PtRb₂TeS in Imm2, No. 44 | r²SCAN+rVV10 | V/N: 30.1 A^3/atom
ZrSnSe3 in C2/m | r²SCAN+rVV10 | V/N: 29.0 A^3/atom
Hf4Ti2In3N3 in C2/c | r²SCAN | V/N: 16.0 A^3/atom
V₄O₅F₇ in P1, No. 1 | r²SCAN+U | V/N: 12.3 A^3/atom
Mn₃CrSc₂ in C2, No. 5 | r²SCAN | V/N: 17.6 A^3/atom
ZnLaSbO in R3̄m, No. 166 | r²SCAN | V/N: 22.1 A^3/atom
BiAcRb₂Se₄ in P2/m, No. 10 | r²SCAN+rVV10 | V/N: 33.8 A^3/atom
Sn₄V₆Hf in R3̄m, No. 166 | r²SCAN | V/N: 17.3 A^3/atom
BiSn₂Ag₇Mg₂ in Cmmm, No. 65 | r²SCAN | V/N: 20.6 A^3/atom
Fe₈La₂₁C₁₂Sb₇ in Fm3̄m, No. 225 | r²SCAN | V/N: 23.5 A^3/atom [measured: volume 23.02 Å³/atom (293 K, diffraction)]
RuIn2 in P4/mmm | r²SCAN | V/N: 21.1 A^3/atom
Bi₃Ag₄GeTe₈ in R3̄m, No. 166 | r²SCAN+rVV10 | V/N: 28.0 A^3/atom
Y2RhZn16 in R3m | r²SCAN | V/N: 15.4 A^3/atom
V5Cr4 in I4/mmm | r²SCAN | V/N: 12.6 A^3/atom
C₆H₁₂N₂O₃ in P1̄, No. 2 | r²SCAN+rVV10 | V/N: 8.0 A^3/atom [measured: volume 8.55 Å³/atom (diffraction)]
WBa₅N₅ in C2/m, No. 12 | r²SCAN+rVV10 | V/N: 25.9 A^3/atom
Li2Sc2NpS6 in C2/m | r²SCAN | V/N: 20.8 A^3/atom
Al₄AuPd in P4/mmm, No. 123 | r²SCAN | V/N: 17.6 A^3/atom
ULi₂At₆ in P3̄1m, No. 162 | r²SCAN+rVV10 | V/N: 38.9 A^3/atom
Al₃AuSr₂ in Fmmm, No. 69 | r²SCAN | V/N: 26.7 A^3/atom
GaCo₆B₂ in Immm, No. 71 | r²SCAN | V/N: 9.6 A^3/atom
H₂Te (hydrogen telluride) in P2₁/m, No. 11 | r²SCAN+rVV10 | V/N: 19.2 A^3/atom
PtIrRh₂La₆ in R3, No. 146 | r²SCAN | V/N: 30.2 A^3/atom
Fe₂MgY₂ in Cmmm, No. 65 | r²SCAN | V/N: 22.3 A^3/atom